## Li3In3SiTe4Se4 in P2
r²SCAN+rVV10 results
atomic volume: 29.2 Å³/atom

## Ba2IrPtSi2 in Cmc2_1
r2SCAN results
atomic volume: 26.6 Å³/atom

## KCa6V4O17 in C2/m
r²SCAN+U results
atomic volume: 15.1 Å³/atom

## CuRe8Te8Se8Cl31 in P1
HSE06+D3 results
atomic volume: 26.0 Å³/atom

## BiFeO4 in I4_1md
r²SCAN+U results
atomic volume: 12.1 Å³/atom

## tin disulfide in Imma
r²SCAN+rVV10 results
atomic volume: 23.5 Å³/atom

## K2BaGa4Si8Te24 in P222
r²SCAN+rVV10 results
atomic volume: 35.4 Å³/atom

## Zr5Cd2B8Bi in P3m1
r2SCAN results
atomic volume: 13.8 Å³/atom

## W2ReC3 in P-62m
r2SCAN results
atomic volume: 10.2 Å³/atom

## Ni4Al3Si in P2_1
r2SCAN results
atomic volume: 11.8 Å³/atom

## Zr11Sn2N10 in R-3m
r2SCAN results
atomic volume: 13.5 Å³/atom

## Ba24AuIn16P31 in P1
r2SCAN results
atomic volume: 30.5 Å³/atom

## Pt4Sn4Te3S in R3
r²SCAN+rVV10 results
atomic volume: 22.2 Å³/atom

## K2NaSrCaY3Mn4O16 in P-1
r2SCAN results
atomic volume: 12.2 Å³/atom

## ZnPdF6 in R-3
r²SCAN0 results
atomic volume: 12.0 Å³/atom
experiment: volume = 12.10 Å³/atom (diffraction)

## BaLa9As8SeS in R3m
r²SCAN+rVV10 results
atomic volume: 29.6 Å³/atom